Formula, Symmetry, experimental value, Theory, Result
Lu2AsBi, R-3m, -, PBE+D3, "near-Fermi-level density of states (DOS, window half-width ≈ 0.2 eV) 0.179 states/eV per atom; Fermi-surface average of v_F 6.947 10⁵ m/s; polycrystalline shear modulus in the Voigt-Reuss-Hill approximation 43.16 GPa; Young's modulus (Voigt–Reuss–Hill average) 106.9 GPa; C11 118.1 GPa; C12 32.83 GPa"
body-centered cubic nickel, -, "Ni (Fm-3m): ordered moment = 0.6 μB (for Ni, reduced to saturation at 0 K)", GGA-PBEsol, "near-Fermi-level density of states (DOS, window half-width ≈ 0.2 eV) 1.682 states/eV per atom; Fermi-surface average of v_F 2.673 10⁵ m/s; spin polarisation near the Fermi level -56.25 %; maximum local spin moment 0.506 μ_B"